DFT results

At the PET-OMat-S (machine-learned potential) level, VZnGa$_{2}$ in I$\bar{4}$m2 shows a single-crystal elastic constant C44 of 71.14 GPa, a Poisson's ratio from the Hill-averaged bulk and shear moduli of 0.235, an aggregate compressional wave velocity V$_{P}$ of 5.205 km/s, a polycrystalline transverse sound velocity of 3.063 km/s and an elastic-constant Debye temperature T$_{D}$ of 412.1 K.

At the HSE06 level, zircon-type scandium vanadate in I4$_{1}$/amd shows a single-crystal elastic constant C44 of 26.37 GPa, a Poisson's ratio from the Hill-averaged bulk and shear moduli of 0.368, an aggregate compressional wave velocity V$_{P}$ of 7.755 km/s, a polycrystalline transverse sound velocity of 3.545 km/s and an elastic-constant Debye temperature T$_{D}$ of 523.6 K.

At the PET-OMAD-S (machine-learned potential) level, HfZr6N7 in I4/mmm shows a single-crystal elastic constant C44 of 97.48 GPa and a Poisson's ratio from the Hill-averaged bulk and shear moduli of 0.265.

According to PET-OMAD-S (machine-learned potential), Ga$_{2}$AlNP$_{2}$ in P3m1 has a single-crystal elastic constant C44 of 42.01 GPa, a Poisson's ratio from the Hill-averaged bulk and shear moduli of 0.293 and a hardness (Vickers, empirical estimate) of 6.964 GPa.

At the PET-MAD-S 1.6 (machine-learned potential) level, CaSc$_{2}$Pd$_{2}$ in P4/mbm shows a single-crystal elastic constant C44 of 21.90 GPa, a Poisson's ratio from the Hill-averaged bulk and shear moduli of 0.369, an aggregate compressional wave velocity V$_{P}$ of 4.119 km/s, a polycrystalline transverse sound velocity of 1.877 km/s and an elastic-constant Debye temperature T$_{D}$ of 227.7 K.

At the GGA-PBEsol level, TlSe-type indium monotelluride shows a single-crystal elastic constant C44 of 18.36 GPa, a Poisson's ratio from the Hill-averaged bulk and shear moduli of 0.236, an aggregate compressional wave velocity V$_{P}$ of 2.777 km/s, a polycrystalline transverse sound velocity of 1.631 km/s and an elastic-constant Debye temperature T$_{D}$ of 172.3 K. Experimentally, InTe (I4/mcm) has a Debye temperature of 169 K (single crystal, calorimetric, T^3 term of the specific heat).

According to PET-OMAD-S (machine-learned potential), In$_{8}$GaSn$_{6}$ in R$\bar{3}$ has a single-crystal elastic constant C44 of 6.12 GPa, a Poisson's ratio from the Hill-averaged bulk and shear moduli of 0.439, an aggregate compressional wave velocity V$_{P}$ of 2.646 km/s, a polycrystalline transverse sound velocity of 0.874 km/s and an elastic-constant Debye temperature T$_{D}$ of 100.3 K.

According to MACE-MPA-0+D3(BJ) (machine-learned potential), RbCdInBr$_{6}$ in P312 has a single-crystal elastic constant C44 of 6.32 GPa, a Poisson's ratio from the Hill-averaged bulk and shear moduli of 0.325, an aggregate compressional wave velocity V$_{P}$ of 2.219 km/s, a polycrystalline transverse sound velocity of 1.130 km/s and an elastic-constant Debye temperature T$_{D}$ of 114.6 K.

At the MACE-MPA-0 (machine-learned potential) level, TiMoN in I4$_{1}$md shows a single-crystal elastic constant C44 of 100.3 GPa, a Poisson's ratio from the Hill-averaged bulk and shear moduli of 0.325, an aggregate compressional wave velocity V$_{P}$ of 7.069 km/s, a polycrystalline transverse sound velocity of 3.598 km/s and an elastic-constant Debye temperature T$_{D}$ of 522.1 K.

According to HSE06, LiSrBi in P4/nmm has a single-crystal elastic constant C44 of 24.68 GPa, a Poisson's ratio from the Hill-averaged bulk and shear moduli of 0.208, an aggregate compressional wave velocity V$_{P}$ of 3.293 km/s, a polycrystalline transverse sound velocity of 1.998 km/s and an elastic-constant Debye temperature T$_{D}$ of 213.3 K.

According to PET-OMat-S (machine-learned potential), stannite Cu$_{2}$HgGeTe$_{4}$ has a single-crystal elastic constant C44 of 25.93 GPa, a highest phonon frequency at q = 0 for the cell used in the calculation of 212.3 cm-1, a Poisson's ratio from the Hill-averaged bulk and shear moduli of 0.322, an aggregate compressional wave velocity V$_{P}$ of 3.314 km/s, a polycrystalline transverse sound velocity of 1.698 km/s and an elastic-constant Debye temperature T$_{D}$ of 183.1 K.

According to MACE-MPA-0 (machine-learned potential), RuSn$_{8}$ in P$\bar{6}$2m has a single-crystal elastic constant C44 of 17.12 GPa, a Poisson's ratio from the Hill-averaged bulk and shear moduli of 0.424, an aggregate compressional wave velocity V$_{P}$ of 3.019 km/s, a polycrystalline transverse sound velocity of 1.095 km/s and an elastic-constant Debye temperature T$_{D}$ of 125.6 K.

According to vdW-DF2, Ti$_{2}$PtSe$_{6}$ in P$\bar{3}$1m has a single-crystal elastic constant C44 of 4.63 GPa, a highest phonon frequency at q = 0 for the cell used in the calculation of 227.8 cm-1 and a Poisson's ratio from the Hill-averaged bulk and shear moduli of 0.305.

At the SevenNet-0 (machine-learned potential) level, ZnGeWO$_{6}$ in P$\bar{3}$1c shows a single-crystal elastic constant C44 of 94.58 GPa, a highest phonon frequency at q = 0 for the cell used in the calculation of 822.1 cm-1, a Poisson's ratio from the Hill-averaged bulk and shear moduli of 0.322, an aggregate compressional wave velocity V$_{P}$ of 6.263 km/s, a polycrystalline transverse sound velocity of 3.210 km/s and an elastic-constant Debye temperature T$_{D}$ of 488.0 K.

According to PET-OMat-S (machine-learned potential), BaRh$_{2}$In in P6$_{3}$/mmc has a single-crystal elastic constant C44 of 8.23 GPa, a Poisson's ratio from the Hill-averaged bulk and shear moduli of 0.339, an aggregate compressional wave velocity V$_{P}$ of 3.488 km/s, a polycrystalline transverse sound velocity of 1.723 km/s and an elastic-constant Debye temperature T$_{D}$ of 192.5 K.

According to PET-MAD-S 1.6 (machine-learned potential), Ru$_{2}$RhPt in P4mm has a single-crystal elastic constant C44 of 154.0 GPa, a Poisson's ratio from the Hill-averaged bulk and shear moduli of 0.270, an aggregate compressional wave velocity V$_{P}$ of 5.478 km/s, a polycrystalline transverse sound velocity of 3.076 km/s and an elastic-constant Debye temperature T$_{D}$ of 423.0 K.

At the PET-OMat-S (machine-learned potential) level, Mo$_{4}$Co$_{3}$ in P6/mmm shows a single-crystal elastic constant C44 of 99.25 GPa, a Poisson's ratio from the Hill-averaged bulk and shear moduli of 0.273, an aggregate compressional wave velocity V$_{P}$ of 6.432 km/s, a polycrystalline transverse sound velocity of 3.596 km/s and an elastic-constant Debye temperature T$_{D}$ of 502.8 K.

At the PET-OMat-S (machine-learned potential) level, Mg$_{2}$Rh$_{2}$Zn in P4/mbm shows a single-crystal elastic constant C44 of 45.60 GPa, a Poisson's ratio from the Hill-averaged bulk and shear moduli of 0.312, an aggregate compressional wave velocity V$_{P}$ of 4.899 km/s, a polycrystalline transverse sound velocity of 2.559 km/s and an elastic-constant Debye temperature T$_{D}$ of 334.4 K.

At the PET-OMAD-S (machine-learned potential) level, YRh$_{3}$P in I4mm shows a single-crystal elastic constant C44 of 56.67 GPa, a Poisson's ratio from the Hill-averaged bulk and shear moduli of 0.347, an aggregate compressional wave velocity V$_{P}$ of 5.351 km/s, a polycrystalline transverse sound velocity of 2.591 km/s and an elastic-constant Debye temperature T$_{D}$ of 344.4 K.

At the PET-OMat-S (machine-learned potential) level, La$_{2}$RhSe in R$\bar{3}$m shows a single-crystal elastic constant C44 of 27.68 GPa, a Poisson's ratio from the Hill-averaged bulk and shear moduli of 0.316, an aggregate compressional wave velocity V$_{P}$ of 3.748 km/s, a polycrystalline transverse sound velocity of 1.945 km/s and an elastic-constant Debye temperature T$_{D}$ of 213.6 K.

According to EAM (force field), Au$_{3}$Ag$_{2}$ in P4/m has a single-crystal elastic constant C44 of 48.86 GPa, a Poisson's ratio from the Hill-averaged bulk and shear moduli of 0.392, an aggregate compressional wave velocity V$_{P}$ of 3.431 km/s, a polycrystalline transverse sound velocity of 1.445 km/s and an elastic-constant Debye temperature T$_{D}$ of 190.0 K.

At the GGA-PBEsol level, Sc5Ir4Pd in P4/mmm shows a single-crystal elastic constant C44 of 79.96 GPa, a Poisson's ratio from the Hill-averaged bulk and shear moduli of 0.306, an aggregate compressional wave velocity V$_{P}$ of 4.909 km/s, a polycrystalline transverse sound velocity of 2.595 km/s and an elastic-constant Debye temperature T$_{D}$ of 339.4 K.

At the SevenNet-0 (machine-learned potential) level, NaLiCuF$_{6}$ in P312 (remark: doubtful: the cell is unstable against strain in DFT) shows a single-crystal elastic constant C44 of 16.78 GPa, a Poisson's ratio from the Hill-averaged bulk and shear moduli of 0.321, an aggregate compressional wave velocity V$_{P}$ of 3.984 km/s, a polycrystalline transverse sound velocity of 2.044 km/s and an elastic-constant Debye temperature T$_{D}$ of 294.9 K.

According to PET-MAD-S 1.6 (machine-learned potential), BaBePH in P3m1 has a single-crystal elastic constant C44 of 51.11 GPa, a Poisson's ratio from the Hill-averaged bulk and shear moduli of 0.208, an aggregate compressional wave velocity V$_{P}$ of 5.283 km/s, a polycrystalline transverse sound velocity of 3.206 km/s and an elastic-constant Debye temperature T$_{D}$ of 407.8 K.